Computed values

| compound | space group | system | theory | result | experiment |
|---|---|---|---|---|---|
| Zr9Ni9Al2Si7 | P-6m2 | - | r2SCAN meta-GGA | formation energy -0.80 eV/atom | - |
| BeB2O4 | P21/m | - | HSE06 hybrid DFT | theoretical band gap 9.48 eV | - |
| Mo4Fe4GeSi3 | Pm | - | r2SCAN meta-GGA | volume 13.3 Å³/atom | - |
| TiIn2Ge | Cmcm | - | r2SCAN meta-GGA | volume 21.8 Å³/atom | - |
| eta-aluminum fluoride | - | - | r2SCAN meta-GGA | net magnetic moment 0.00 μB/atom | - |
| V2OS3 | P21/m | - | r²SCAN+rVV10 | density 3.53 g/cm³; energy above competing phases 84 meV/atom; cohesive energy 5.05 eV/atom | - |
| SnNbF6 | R-3 | - | r²SCAN+rVV10 | formation energy -2.94 eV/atom | - |
| Lu3Be2Si3 | Cmcm | - | r2SCAN meta-GGA | formation energy -0.62 eV/atom | - |
| platinum digermanide | Pnnm | no spin | r2SCAN meta-GGA | theoretical band gap 0.00 eV | PtGe2 (Pnnm): band gap = 0 eV (metallic, no gap) |
| TiWN2 | P63/mmc | - | r2SCAN meta-GGA | density 11.01 g/cm³; cohesive energy 6.53 eV/atom; states at Fermi level 0.509 per eV per atom | - |
| Bi2Ge2S5 | Pc | - | r²SCAN+rVV10 | volume 23.6 Å³/atom | - |
| Fe5AgSe2 | P4mm | - | r²SCAN+rVV10 | density 6.52 g/cm³; energy above competing phases 121 meV/atom; cohesive energy 4.22 eV/atom; states at Fermi level 0.58 per eV per atom | - |
| RuIr2O7 | Cc | - | r²SCAN+rVV10 | net magnetic moment 0.00 μB/atom | - |
| GaV3O6 | Ia-3 | - | r²SCAN+U | net magnetic moment 0.00 μB/atom | - |
| molybdenum trifluoride | R-3c | - | r²SCAN+U | volume 14.2 Å³/atom | volume = 14.10 Å³/atom (diffraction) |
| Cs5Ni2Fe3O10 | I-42d | - | r²SCAN+U | largest atomic moment 3.64 μB; magnetisation 0.00 T; lead of parallel spins over the best other order -363 meV per magnetic atom | - |
| Au2RuO5 | C2/m | - | r2SCAN meta-GGA | density 8.24 g/cm³; energy above competing phases 199 meV/atom; cohesive energy 3.76 eV/atom | - |
| Lu3CuO5 | P21/m | - | r2SCAN meta-GGA | formation energy -3.20 eV/atom | - |
| ZrO(SeO3) | P21/c | no spin | r²SCAN+rVV10 | volume 15.2 Å³/atom | - |
| Cu2AgIn3 | Pmma | - | r2SCAN meta-GGA | volume 19.8 Å³/atom | - |
| Zr2Co12P7 | P-6 | - | r2SCAN meta-GGA | shear modulus 120 GPa; Young's modulus 307 GPa | - |
| Ba3La2Sb4 | P21/c | - | r2SCAN meta-GGA | formation energy -1.38 eV/atom | - |
| InGeSi | P-3m1 | - | r2SCAN meta-GGA | theoretical band gap 0.00 eV | - |
| YCu4In | P63mc | - | r2SCAN meta-GGA | formation energy -0.28 eV/atom | - |